Simulation summary

crystal, space group, theory, result, experimental value
MnCo4Zn2, Cmmm, DFT-r2SCAN, quadrupole coupling size (Zn) 5.26 MHz; highest NQR line (Zn) 1.57 MHz, -
Rb2WI6, I4/m, r2SCAN+U+rVV10 shifted to the HSE06 gap, computed onset above band gap 0.00 eV; onset of direct absorption at 10 per μm 1.18 eV; direct absorption at 589 nm 1.1 per μm; efficiency of an ideal solar cell 0.5 μm thick by direct absorption 29.6 %, -
Ag3PS3, C2/c, r2SCAN shifted to the HSE06 gap, refractive index at 589 nm (at 3° from c) 2.74; refractive index at 589 nm (along b) 2.78; refractive index at 589 nm (nearly perpendicular to the bc plane) 2.80, -
Rb2LiVCl6, C2/m, r2SCAN+U, elastic constant (C44) 5.9 GPa; elastic constant (C55) 6.7 GPa; elastic constant (C66) 12.7 GPa; elastic constant (C15) 1.1 GPa; elastic constant (C25) -0.8 GPa; elastic constant (C35) -0.7 GPa, -
Cs2CaMnBr6, P-3m1, r2SCAN+U+rVV10, "electrons per atom (filled shells, Cs 5p) 6.0; band centre from the valence band top (filled shells, Cs 5p) -7.10 eV; electrons per atom (filled shells, Mn 3d) 5.2; band centre from the valence band top (filled shells, Mn 3d) -3.18 eV; electrons per atom (filled shells, Br 4p) 5.7; band centre from the valence band top (filled shells, Br 4p) -1.70 eV", -
La2Pd2Ga, Immm, DFT-r2SCAN, resistivity times mean free path along worst axis 16.9 ×10⁻¹⁶ Ω m², -
CaGaSi, I4_1md, DFT-r2SCAN, states at the Fermi level 0.35 per eV per atom, -
NaPbRhF6, P4_2nm, r2SCAN + spin-orbit coupling, r2SCAN gap with the coupling 2.19 eV, -
Fe2NiIr, Pmmm, DFT-r2SCAN, reflectance (450 nm) 65 %; reflectance (550 nm) 67 %; reflectance (633 nm) 66 %; reflectance (650 nm) 65 %, -
Ba4SnTe5, I4, DFT-HSE06, computed band gap 2.3 eV, -
quadruple perovskite EuCu3Fe4O12, -, r2SCAN+U, volume 10 Å³ per atom, "volume 9.87 Å³/atom (300 K, diffraction)"
C9H4Cl3IO, P-1, DFT-HSE06, computed least direct gap 4.41 eV; computed band gap with spin-orbit coupling 4.36 eV; computed least direct gap with spin-orbit coupling 4.41 eV, -